W3V2CN4 (space group P3m1), v_{N} (q = 0) defect (site 4 of 4), 40-atom cell; r²SCAN; mean outward displacement of first-shell atoms from the defect site: -0.013 angstrom; maximum host-atom displacement: 0.063 angstrom
GaRhRuZr(110) slab (space group F-43m), 11.0 Å film; HSE; electron work function: 4.02 eV
Pd8NbTi2 (space group P-1), Cu_{Pd} defect (site 1 of 4), 1 in 24; MACE-MPA-0 (machine-learned potential); energy of substitution: 0.66 eV
Cu2O(100) slab (space group P43212), 3.7 Å film; HISS (remark: doubtful: it includes the strain energy of another functional's geometry); E_surf: 0.98 J m⁻²
Hf2Zr7TiZn10 (space group I4mm); r²SCAN; mean atomic volume: 17.9 A^3/atom
Pb3S2Se(010) slab (space group P21/m), 6.3 Å film; WC; E_vac − E_VBM: 4.52 eV
Zn2Zr3Sc2(11-20) slab (space group R3m), 7.2 Å film; HSE03 (remark: doubtful: it includes the strain energy of another functional's geometry); E_surf: 1.58 J m⁻²
IrNi4, (100) film, about 8 Å thick ({310} on the underlying cubic axes), with Cu for the outermost Ni; GGA-PBEsol; magnetic moment: 0.45 μB/atom
TaCaNO2(100) slab (space group I4/mcm), 8.1 Å film; HSEsol; computed lowest direct bandgap: 2.796 eV; vs experimental value: bulk TaCaNO2 (alloy, Pnma): band gap 2.44 eV
Mn3B4 (space group Immm); DFT-LDA; electronic density of states near the Fermi level (within about 0.2 eV): 0.500 states/eV per atom; near-EF spin polarization: 9.13 %; maximum site-projected spin moment: 2.164 μ_B; vs experimental value: ordered moment 0.44 μB (orthorhombic, for Mn, 4.2 K, Mn II site)
AlPtCoIr(110) slab (space group P4mm), 5.9 Å film; DFT-LDA; computed bandgap: 0.00 eV
stannite ZnCu2GeSe4, Ga_{Ge} defect, 1 in 4; BEEF-vdW (remark: doubtful: it includes the strain energy of another functional's geometry); energy of substitution: -0.85 eV
PtI3 (space group P321); MACE-MPA-0 (machine-learned potential); mean atomic volume: 33.9 A^3/atom
Zn2Cd3S2Se3(11-20) slab (space group R3m), 6.1 Å film; PBEsol+D3(BJ); computed bandgap: 1.93 eV
ZnCuLaMg (space group F-43m), Ag_{Mg} defect, 1 in 8; r²SCAN; electronic density of states near the Fermi level (within about 0.4 eV): 0.532 states/eV per atom
keithconnite (Pd20Te7), Pt_{Pd} defect (site 3 of 4), 1 in 20; GGA-PBEsol; electronic density of states near the Fermi level (within about 0.4 eV): 0.443 states/eV per atom